Computed values

Compound	Space group	Case	lab value	Method	Remark	Magnetic moment [Bohr magnetons per atom]
rhombohedral chromium aluminum oxide (CrAl$_{3}$O$_{6}$)	#146	-	-	PBE+U	-	0.00
vanadium tin sulfide (VSnS$_{4}$)	-	2D sheet, +2% in-plane biaxial strain	-	DFT-PBEsol	-	0.11
hexagonal intermetallic Y$_{8}$MnGa$_{3}$	#186	-	-	DFT-PBE	-	0.10
FeCo2Ni	P-6m2	-	-	DFT-PBEsol	-	1.59
orthorhombic strontium manganese phosphide (Sr$_{4}$Mn$_{3}$P$_{5}$)	#38	-	-	DFT-PBE	-	0.00
cubic copper chromium vanadium sulfide (CuCr$_{4}$VS$_{8}$)	#216	biaxially strained by +1.5% in the (001) plane	-	DFT-PBE	not the ground state	0.71
hexagonal intermetallic Mn$_{6}$InSn	#187	-	-	SCAN	not the ground state	2.37
cubic intermetallic TiTaFe$_{2}$	#225	-	-	PW91	-	0.20
tetragonal barium titanium oxide (BaTi$_{3}$O$_{6}$)	#123	-	-	RPBE	-	0.18
monoclinic intermetallic CoNiAl$_{2}$	#10	biaxially strained by -1.5% in the (010) plane	-	DFT-PBE	-	0.16
olivine FeLiPO$_{4}$	-	biaxially strained by +0.8% in the (100) plane	unstrained FeLiPO4 (orthorhombic olivine, Pnma): saturation moment per atom 0.6286 μB (single crystal, in a saturating field, 5 K, pulsed-field magnetization)	DFT-PBE	not the ground state	0.57
monoclinic iron nickel antimonide (Fe$_{3}$NiSb$_{4}$)	#10	-	-	rSCAN	-	0.73
monoclinic Fe$_{2}$BSb	#4	biaxially strained by +2.25% in the (001) plane	-	DFT-PBE	-	0.91
monoclinic FeNa$_{5}$Ge$_{2}$O$_{8}$	#5	-	-	PBE+U	-	0.31
rhombohedral manganese iron gallium silicide (Mn$_{3}$Fe$_{3}$GaSi)	#160	-	-	DFT-PBE	doubtful	0.51
cubic cobalt zinc carbide (Co$_{3}$Zn$_{2}$C)	#212	-	-	DFT-PBE	-	0.25
hexagonal chromium nickel arsenide (CrNiAs)	#189	-	saturation moment per atom 0.3713 μB (powder, 4.2 K, SQUID magnetometry)	DFT-PBEsol	-	0.94
MnZnS2	Cm	-2% biaxial strain in the (010) plane	-	DFT-PBEsol	-	0.00
rhombohedral ordered CuSn$_{0.5}$Ge$_{0.5}$O$_{3}$	#146	-	-	DFT-PBE	-	0.20
MgTi2O4	Fd-3m	-1% biaxial strain in the (001) plane	-	DFT-PBEsol	-	0.04
cubic yttrium manganese sulfide (Y$_{2}$Mn$_{2}$S$_{7}$)	#227	-	-	DFT-PBEsol	-	0.55
CsCl-type CuTi	-	CsCl-type starting geometry	-	DFT-PBE	-	0.47
O3-CrKS$_{2}$	-	magnetic ordering: ferromagnetic	-	TPSS	-	0.75
LiFeS2	C2/m	-	-	MS2	-	0.00